{"formula": "CoFe2Pd", "sg": "#123", "xc": "PBEsol", "N(E) within ~0.4 eV of E_F [states/eV per atom]": 0.839, "spin polarization near E_F [%]": -61.36, "maximum site-projected spin moment [μ_B]": 3.013}
{"formula": "GeO6Ti2", "sg": "#21", "xc": "LDA", "theoretical band gap E_g [eV]": 3.84}
{"formula": "In2Mg3Ni2", "sg": "#166", "xc": "PBEsol", "K_0 [GPa]": 76}
{"formula": "C2Nb3Ta", "sg": "#31", "xc": "PET-MAD-S 1.6 (machine-learned potential)", "Voigt–Reuss–Hill shear modulus [GPa]": 100.4, "VRH Young's modulus [GPa]": 260.6, "ν_H": 0.298, "v_L (polycrystal) [km/s]": 6.043, "transverse wave speed c_T in a polycrystalline solid [km/s]": 3.242, "Debye temperature from elastic wave velocities [K]": 447.1}
{"formula": "CrO4Sn", "sg": "#119", "case": "(100) slab, slab thickness = 3.8 Å", "xc": "MACE-MPA-0 (machine-learned potential)", "surface energy γ [J m-2]": 0.56}
{"formula": "AuGa2La3", "sg": "#123", "case": "(110) slab, slab thickness = 7.9 Å", "xc": "r2SCAN", "average nearest-neighbor distance [Å]": 3.168, "distance between the top and bottom atomic planes of the slab [Å]": 5.525, "minimum distance between any two atoms [Å]": 3.058}
{"formula": "Cu5Pt7", "sg": "#25", "case": "neutral H interstitial defect, calculated in a cell of 36 atoms", "xc": "HSE06", "N(E) within ~0.4 eV of E_F [states/eV per atom]": 0.445}
{"formula": "Ga3InSSe3", "sg": "#6", "xc": "rev-vdW-DF2", "K_0 [GPa]": 29}
{"formula": "PdPt2", "sg": "#139", "case": "(110) slab, slab thickness = 9.8 Å", "xc": "r2SCAN+D3(BJ)-ATM", "N(E) within ~0.2 eV of E_F [states/eV per atom]": 1.637}
{"formula": "BPd3", "sg": "#182", "xc": "r2SCAN", "theoretical band gap E_g [eV]": 0.00, "experimental value": "BPd3 (Pnma): band gap 0 eV (metallic, no gap)"}
{"formula": "InLa2O6Sc", "sg": "#14", "xc": "MACE-MPA-0 (machine-learned potential)", "remark": "without LO-TO splitting", "highest optical phonon frequency at Γ [cm^-1]": 599}
{"formula": "iron vanadate-IV", "case": "neutral native O interstitial, calculated in a cell of 24 atoms", "xc": "PBEsol", "remark": "not the ground state; doubtful: the moment doesn't fit the electron count, so bands are partly filled on this k-mesh", "net magnetic moment of the simulation cell (spin only) [μ_B]": 19.82, "maximum site-projected spin moment [μ_B]": 3.613}
{"formula": "AuCoCu4Sn6", "sg": "#164", "case": "(10-10) slab, slab thickness = 7.1 Å", "xc": "PBEsol", "work function [eV]": 4.25}
{"formula": "AlInZr2", "sg": "#123", "case": "(110) slab, slab thickness = 4.3 Å", "xc": "PET-OMAD-S (machine-learned potential)", "surface energy γ [J m-2]": 1.45}
{"formula": "HfN2Sc", "sg": "#166", "case": "neutral Hf monovacancy, 28-atom simulation cell, with respect to the elemental phases", "xc": "PET-MAD-S 1.6 (machine-learned potential)", "formation energy E_f [eV]": 3.03}
{"formula": "CoIr3Si2", "sg": "#26", "case": "(110) slab, slab thickness = 3.5 Å", "xc": "PBEsol", "work function [eV]": 4.91}
{"formula": "In7P6As", "sg": "R3m", "xc": "GFN1-xTB (tight binding)", "Voigt–Reuss–Hill shear modulus [GPa]": 22.03, "VRH Young's modulus [GPa]": 59.45, "C11 [GPa]": 99.33, "C12 [GPa]": 52.18, "C13 [GPa]": 45.58, "C33 [GPa]": 105.9}
{"formula": "Ni2PdTi3", "sg": "#123", "case": "(110) slab, slab thickness = 7.9 Å", "xc": "HSE06", "theoretical band gap E_g [eV]": 0.00}
{"formula": "zirconium tungstate", "sg": "#31", "case": "Se atom occupying an O lattice site (site 4 of 6), substitution level 1/32", "xc": "HSE06", "theoretical largest gap near E_F [eV]": 3.291, "theoretical electronic gap between occupied and empty levels [eV]": 3.291, "experimental value": "undoped ZrW2O8 (P213): optical gap 4.0 eV (at an unstated temperature)"}
{"formula": "Al3GaO10Ti2", "sg": "#8", "xc": "MACE-MPA-0 (machine-learned potential)", "Voigt–Reuss–Hill shear modulus [GPa]": 81.32, "VRH Young's modulus [GPa]": 210.0, "maximum zone-centre vibrational frequency of the computational cell [cm^-1]": 844.4, "mixing energy relative to Al2TiO5 and Ga2TiO5 in the Cmcm structure [meV per atom]": 4.313, "ν_H": 0.291, "v_L (polycrystal) [km/s]": 8.387}
{"formula": "Cd3HgS2Te2", "sg": "#160", "case": "I atom occupying a Te lattice site (next to 1 Cd and 3 Hg), substitution level 1/8", "xc": "MACE-MPA-0 (machine-learned potential)", "substitution energy E_sub [eV]": -0.22}
{"formula": "AcZnAsO", "sg": "P4/nmm", "xc": "MACE-MPA-0 (machine-learned potential)", "K_0 [GPa]": 71}
{"formula": "BaBi2In3", "sg": "#12", "xc": "r2SCAN", "K_0 [GPa]": 27}
{"formula": "eta-Ni3Ti", "case": "(0001) slab, slab thickness = 6.2 Å", "xc": "LDA", "N(E) within ~0.2 eV of E_F [states/eV per atom]": 1.267}
{"formula": "Br2Cl4Cs2Zr", "sg": "#12", "case": "(110) slab, slab thickness = 12.7 Å", "xc": "HSE06", "ionization potential [eV]": 6.86}
{"formula": "HfSnS4", "sg": "C2/m", "case": "Cl substituting for S (next to 2 Hf and 1 Sn), 1 in 24", "xc": "HSE06+D3(BJ)", "theoretical largest gap near E_F [eV]": 0.836, "theoretical electronic gap between occupied and empty levels [eV]": 0.000}
{"formula": "Hf3Se9TeV2", "sg": "#156", "xc": "PBEsol+DMFT", "largest persistent d-electron local moment in the paramagnet [μ_B]": 1.174, "largest instantaneous d-shell magnetic moment [μ_B]": 2.116}
{"formula": "AlF6MnTl", "sg": "#149", "case": "Cl atom occupying a F lattice site, substitution level 1/18", "xc": "r2SCAN+rVV10", "net magnetic moment of the simulation cell (spin only) [μ_B]": 15, "maximum site-projected spin moment [μ_B]": 4.417}
{"formula": "C5V2Zr3", "sg": "#12", "xc": "r2SCAN", "lattice parameter a [Å]": 10.56, "length of lattice vector b [Å]": 3.193, "unit cell dimension c [Å]": 7.757}
{"formula": "RhZn7", "sg": "#225", "case": "neutral Zn-on-Rh antisite defect, 32-atom simulation cell, Zn-rich chemical potentials", "xc": "PET-OMat-S (machine-learned potential)", "formation energy E_f [eV]": 0.23}
{"formula": "SeTa2", "sg": "#129", "case": "freestanding sheet, 3 monolayers", "xc": "LDA", "work function [eV]": 3.94}
{"formula": "MoNbS6W", "sg": "#156", "xc": "vdW-DF2", "N(E) within ~0.4 eV of E_F [states/eV per atom]": 0.263}